DFT results

Task: estimate the PBEsol result for rhombohedral LiMgB₂H (R3m, #160).
Answer: cell volume per atom 9.6 Å^3/atom

Task: estimate the r²SCAN result for tetragonal Li₄ScTi₃O₈ (P4̄m2, #115).
Answer: cell volume per atom 9.1 Å^3/atom

Q: What does r²SCAN give for orthorhombic red lead (Pbam, #55)?
A: The cell volume per atom is 17.0 Å^3/atom.
When Pb3O4 (P42/mbc) is measured, the volume is 18.20 Å³/atom (293 K, diffraction).

Task: estimate the HSE06 result for LaLuO3 (Pnma).
Answer: cell volume per atom 14.7 Å^3/atom

Task: estimate the HSE06 result for tetragonal silicon disulfide (P4₂/mcm, #132).
Answer: cell volume per atom 34.9 Å^3/atom
As measured, SiS2 (I-42d) has a volume of 21.34 Å³/atom (diffraction).

Task: estimate the r²SCAN result for hexagonal Pd₃As₂Se (P6₃/mmc, #194).
Answer: cell volume per atom 17.8 Å^3/atom

Task: estimate the r²SCAN+rVV10 result for rhombohedral Na₅Ca₂N (R3̄m, #166).
Answer: cell volume per atom 31.1 Å^3/atom

Task: estimate the r²SCAN result for tetragonal Ba₅Pd₄S (P4̄m2, #115).
Answer: cell volume per atom 31.6 Å^3/atom

Q: What does HSE06 give for orthorhombic lanthanum indate?
A: The cell volume per atom is 14.0 Å^3/atom.
When LaInO3 (Pnma) is measured, the volume is 13.97 Å³/atom (295 K, diffraction).

Task: estimate the r²SCAN result for orthorhombic CaGeN₂ (P2₁2₁2₁, #19).
Answer: cell volume per atom 13.1 Å^3/atom

Q: What does r²SCAN give for Li3BO (R-3m)?
A: The cell volume per atom is 8.9 Å^3/atom.

Q: What does r²SCAN give for orthorhombic GdAgTi₂O₆ (Pmc2₁, #26)?
A: The cell volume per atom is 11.4 Å^3/atom.

Task: estimate the r²SCAN result for trigonal K₃PtIn (P3̄m1, #164).
Answer: cell volume per atom 47.2 Å^3/atom

Task: estimate the HSE06 result for triclinic PbBi₄Mg₂Ti₃O₁₅ (P1, #1).
Answer: cell volume per atom 13.7 Å^3/atom

Q: What does r²SCAN+rVV10 give for rhombohedral Rb₁₁Ag₃O₅ (R3m, #160)?
A: The cell volume per atom is 26.0 Å^3/atom.

Task: estimate the r²SCAN+rVV10 result for orthorhombic BaSr₂CaSnSeS₄ (Pmn2₁, #31).
Answer: cell volume per atom 27.7 Å^3/atom

Q: What does r²SCAN give for Hf2Nb5Co (P4/mmm)?
A: The cell volume per atom is 18.0 Å^3/atom.

Q: What does r²SCAN+rVV10 give for cubic Hg₃As₂Se₆ (I4̄3m, #217)?
A: The cell volume per atom is 30.0 Å^3/atom.

Task: estimate the r²SCAN result for trigonal Zr₃Ru₅SiSb₂ (P3m1, #156).
Answer: cell volume per atom 17.0 Å^3/atom

Task: estimate the r²SCAN result for tetragonal La₂YCu₂O₄Se₂ (I4/mmm, #139).
Answer: cell volume per atom 17.6 Å^3/atom

Task: estimate the r²SCAN result for tetragonal Mn₃Fe₂As₂S (I4/mmm, #139).
Answer: cell volume per atom 15.5 Å^3/atom

Task: estimate the r²SCAN+rVV10 result for monoclinic BaTeF₆ (P2₁/c, #14).
Answer: cell volume per atom 15.3 Å^3/atom
Experiment gives BaTeF6 (Fdd2) a volume of 16.11 Å³/atom (diffraction).

Q: What does r²SCAN+rVV10 give for orthorhombic Ca₅Sb₂Te₂ (Cmce, #64)?
A: The cell volume per atom is 31.1 Å^3/atom.

Task: estimate the HSE06 result for monoclinic Cu₂HfTe₃ (C2/m, #12).
Answer: cell volume per atom 26.0 Å^3/atom
Experiment gives it a volume of 24.42 Å³/atom (diffraction).